Q: What does r2SCAN meta-GGA give for the (100) facet of GaCoGe [P4/nmm, tetragonal] (7.8 Å thick film)?
A: The calculated band gap is 0.00 eV.

Q: What does HSE06 hybrid DFT give for Zn5CuAg4 [P4/mmm, tetragonal]?
A: The calculated band gap is 0.00 eV.

Q: What does HSEsol give for In4Cu [P4/nbm, tetragonal]?
A: The calculated band gap is 0.00 eV.

Q: What does HSE06 hybrid DFT give for CoNiMg2Sb2 [Ibam, orthorhombic]?
A: The calculated band gap is 0.00 eV.

Task: estimate the HSE06 hybrid DFT result for the (10-10) facet of Cu2PtSc4Mg [R-3m, rhombohedral] (4.0 Å thick film).
Answer: calculated band gap 0.00 eV

Q: What does sX-LDA give for spinel CdIn2O4 [Fd-3m]?
A: The calculated band gap is 2.36 eV.

Task: estimate the DFT-LDA result for the (100) facet of Zn2IrMg [I4/mmm, tetragonal] (5.7 Å thick film).
Answer: calculated band gap 0.00 eV

Task: estimate the HSEsol result for the (11-20) facet of IrNaRb2Cl6 [P-3m1, trigonal] (10.5 Å thick film).
Answer: calculated band gap 3.28 eV

Task: estimate the HSE06 hybrid DFT result for In3Tl5Te4 [P3m1, trigonal].
Answer: calculated band gap 0.00 eV

Task: estimate the TM result for InPt2SrSb [P21/m, monoclinic].
Answer: calculated band gap 0.00 eV

Task: estimate the DFT (PBEsol) result for the (100) surface of TlSe-type KInS2 [I4/mcm] (15.4 Å film).
Answer: calculated band gap 2.32 eV

Q: What does r2SCAN+D3(BJ) give for Cd4MgSe5 [I-4, tetragonal]?
A: The calculated band gap is 1.46 eV.

Task: estimate the HSE06 hybrid DFT result for the (001) surface of KHg2AlS4 [I222] (12.7 Å film).
Answer: calculated band gap 2.96 eV

In the lab, bulk Bi2Se3 (quintuple-layer structure, R-3m) shows a band gap of 0.3 eV (ARPES).
Task: estimate the GLLB-SC result for the (0001) facet of Bi2Se3 [R-3c, rhombohedral] (9.7 Å thick film).
Answer: calculated band gap 1.71 eV

Task: estimate the HSEsol result for a (110) film of V2MoMn (about 8 Å thick).
Answer: calculated band gap 0.00 eV

Q: What does HSE12 give for the (11-20) facet of NbNiP2 [P63/mmc, hexagonal] (8.4 Å thick film)?
A: The calculated band gap is 0.00 eV.

Task: estimate the HISS result for Cu4Au [I4/m, tetragonal].
Answer: calculated band gap 0.00 eV

In experiments on SnCa2O4 (Pbam), the band gap is 5.05 eV.
Q: What does PBEsol0 give for SnCa2O4 [I4/mmm, tetragonal]?
A: The calculated band gap is 5.23 eV.

Q: What does HSE06 hybrid DFT give for the (100) facet of Zn2Rh5Ti [I4/mmm, tetragonal] (7.8 Å thick film)?
A: The calculated band gap is 0.00 eV.

Task: estimate the HSE06 hybrid DFT result for the (110) facet of Rh3MnZr4 [P4/mmm, tetragonal] (6.8 Å thick film).
Answer: calculated band gap 0.00 eV

Experimentally, Au (Fm-3m) has a band gap of 0 eV (a metal, no gap).
Task: estimate the r2SCAN meta-GGA result for body-centered cubic Au.
Answer: calculated band gap 0.00 eV

Q: What does HSE06 hybrid DFT give for the (110) facet of AlNiRuMg [F-43m, cubic] (4.2 Å thick film)?
A: The calculated band gap is 0.00 eV.

Measurements on TaRhP (Pnma) find a band gap of 0 eV (C37 (Co2Si type), a metal, no gap).
Task: estimate the DFT (PBEsol) result for TaRhP [Pnma].
Answer: calculated band gap 0.00 eV

Task: estimate the DFT (PBEsol) result for Pd2AgSn2 [P-3m1].
Answer: calculated band gap 0.00 eV